Calculated properties

According to optB88-vdW, Sr₂Ca₂Mg₂P₂BiSb in Cm has a V/N of 29.5 A^3/atom.

At the HSE06 hybrid DFT level, NaLa2TlTe4 in P2/m shows a V/N of 36.8 A^3/atom.

At the rVV10 level, beta-GaSe in P6₃/mmc (-0.75% uniaxial strain parallel to [11̄00]) shows a V/N of 25.6 A^3/atom. When unstrained GaSe (P63/mmc) is measured, the volume is 24.24 Å³/atom (diffraction).

At the GGA-PBEsol level, BaPbS₂ in R3̄m shows a V/N of 28.7 A^3/atom.

At the PET-OMat-S (machine-learned potential) level, Na₂TlGaSe₆ in Cm shows a V/N of 29.1 A^3/atom.

At the PET-MAD-S 1.6 (machine-learned potential) level, Li₂InGaS₄ in I4̄ (under 8 GPa) shows a V/N of 18.6 A^3/atom.

At the DFT-LDA level, CuAgGa₂Br₈ in C2 (under 6 GPa) shows a V/N of 23.1 A^3/atom.

At the HSE06 hybrid DFT level, ZnHg3Se4 in Amm2 shows a V/N of 27.7 A^3/atom.

At the MACE-MPA-0 (machine-learned potential) level, HfTiGe₂O₈ in I4̄ shows a V/N of 10.1 A^3/atom.

At the vdW-DF3-opt2 level, Zr4NiSi in I422 shows a V/N of 18.5 A^3/atom.

At the DFT-LDA level, ZnPd₂Cu in Fm3̄m shows a V/N of 12.9 A^3/atom.

According to PBEsol+D3(BJ), AlB₂As₃ in Imm2 has a V/N of 16.0 A^3/atom.